MACE-MPA-0 (machine-learned potential) gives AgAlMo8Nb4Ti2 (space group C2/m) (ε_[100] = -0.8%, uniaxial) a volume per atom of 16.5 Å^3/atom. DFT (PBEsol) gives Cr6In6P2N (space group C2/m) a computed E_g of 0.00 eV. DFT-LDA predicts that MnO6Sr2W (space group P21/c) (remark: not the ground state) has a maximum atom-resolved spin moment of 4.324 Bohr magnetons. When MnO6Sr2W (P21/c) is measured, the ordered moment is 4.54 μB (for Mn, 2.4 K, neutron powder diffraction). mBJ gives CuMoO4 (space group Cmcm) a maximum atom-resolved spin moment of 0.818 Bohr magnetons. OFR2 predicts that CrCs2F4 (space group I4/mmm) (remark: not the ground state) has a maximum atom-resolved spin moment of 3.675 Bohr magnetons. DFT (PBEsol) predicts that AsIn2P (space group P3m1) has a volume per atom of 26.8 Å^3/atom. r2SCAN meta-GGA gives Si5Sn (space group R32) a volume per atom of 22.1 Å^3/atom. DFT-LDA predicts that BaInTe2F (space group P4/mmm) has a density of electronic states g(E) within roughly 0.2 eV on either side of the Fermi level of 0.299 states/eV per atom. r2SCAN+SOC gives Hf2Te (space group C2/m) a density of electronic states g(E) within roughly 0.4 eV on either side of the Fermi level of 0.673 states/eV per atom. r2SCAN+D3(BJ)-ATM predicts that SnPt2S3Se3 (space group P3m1) has a hole effective mass (harmonic mean over directions) of 1.393 m₀. r2SCAN meta-GGA gives B2 InLa a bulk modulus B_0 of 52 GPa. PET-OMat-S (machine-learned potential) predicts that GaAl3B2N6 (space group P3m1) (remark: without LO-TO splitting) has a highest optical phonon frequency at Γ of 1147 cm^-1. HSE06 hybrid DFT predicts that Li10Zn4O9 (space group P42/nmc) (+1% biaxial strain in the (001) plane) has a computed lowest direct bandgap of 4.086 eV, a hole effective mass (harmonic mean over directions) of 1.857 m₀, a ΔE vs. the undeformed cell of 1.153 meV atom⁻¹ and a mean in-plane stress σ_∥ (positive = tensile) of 1.943 GPa. HSE06 hybrid DFT predicts that CdHg2Zn2S5 (space group C2221) has a computed lowest direct bandgap of 1.501 eV. r2SCAN+rVV10 gives Y4Pt4Ga (space group C2/m) a density of electronic states g(E) within roughly 0.2 eV on either side of the Fermi level of 0.573 states/eV per atom. DFT (PBEsol) gives CaS2Sn (space group P4/nmm) (Pmn2₁ symmetry before optimization) an elastic stiffness constant C33 of 133.8 GPa, an elastic stiffness constant C44 of 17.37 GPa, an energy difference ΔE with respect to the P21/m phase of 0.00 meV atom⁻¹, a Poisson's ratio (Voigt–Reuss–Hill average) of 0.274, an isotropic aggregate V_P of 5.080 km s⁻¹ and a transverse sound velocity v_t of the polycrystalline aggregate of 2.836 km s⁻¹. HSE06 hybrid DFT predicts that Hf5PbSe8 (space group C2/m) has a density of electronic states g(E) within roughly 0.4 eV on either side of the Fermi level of 0.361 states/eV per atom. DFT (PBEsol) predicts that Al2Co2CuHfIr2 (space group P-4m2) has a volume per atom of 13.2 Å^3/atom. HSE06 hybrid DFT gives Ga2MgS2Se2 (space group P1) a computed lowest direct bandgap of 3.258 eV, a Hill shear modulus of 21.92 GPa, a modulus of elasticity (Hill average) of 55.36 GPa, a Poisson's ratio (Voigt–Reuss–Hill average) of 0.262, an isotropic aggregate V_P of 4.236 km s⁻¹ and a transverse sound velocity v_t of the polycrystalline aggregate of 2.404 km s⁻¹. SevenNet-l3i5 (machine-learned potential) predicts that Ca2LuO6Ru (space group P4/mmm) has an enthalpy of formation of -2.20 eV/atom. SevenNet-l3i5 (machine-learned potential) predicts that TiInBr6 (space group R-3) has a lowest q = 0 optical phonon frequency ν_opt (minus sign if imaginary) of 43.06 cm^-1. DFT (PBEsol) gives IrSnTe (space group P21/c) a hole effective mass (harmonic mean over directions) of 0.270 m₀ and a median energy of optical transitions of 2.781 eV. DFT (PBEsol) gives Br2Cl4Cs2LaNa (space group I4/mmm) a volume per atom of 34.2 Å^3/atom. PET-MAD-S 1.6 (machine-learned potential) predicts that B3In2P2Sb3 (space group R3m) has a volume per atom of 21.2 Å^3/atom. PET-OMat-S (machine-learned potential) gives Mn2RuAuSb2 (space group P-4m2) (+3% uniaxial strain along [110], other dimensions held) a ΔE vs. the undeformed cell of 6.692 meV atom⁻¹ and a uniaxial tensile stress (negative in compression) of 3.400 GPa. DFT (PBEsol) gives TeSe (space group Fm-3m) a computed E_g of 0.00 eV. In the lab, Se0.5Te0.5 (alloy, P3121) shows an optical gap of 0.75 eV (approximate, nominal composition, optical absorption). SevenNet-l3i5 (machine-learned potential) gives CoFe3Mn3Pt (space group P4mm) a volume per atom of 11.8 Å^3/atom. DFT (PBEsol) predicts that AsAu3SSe3 (space group Cm) has a density of 8.020 g cm⁻³, a mean distance to the closest neighbouring atom of 2.435 angstrom, a lattice parameter a of 8.174 angstrom, a lattice parameter b of 8.231 angstrom, a lattice parameter c of 7.025 angstrom and a conventional unit cell angle β of 125.0 °. DFT-LDA gives Mg3HgAu2 (space group P4/mmm) a density of electronic states g(E) within roughly 0.2 eV on either side of the Fermi level of 0.285 states/eV per atom. revTPSS predicts that Ba4O3S (space group P-43m) has a computed lowest direct bandgap of 2.491 eV. DFT (PBEsol) gives Mo2W5 (space group R-3m) a bulk modulus B_0 of 310 GPa. r2SCAN meta-GGA gives Sn3Y (space group P4/mmm) (in the NpSn3 lattice) a density of electronic states g(E) within roughly 0.4 eV on either side of the Fermi level of 0.467 states/eV per atom and a frequency of the highest optical mode at Γ in the computed cell of 151.2 cm^-1.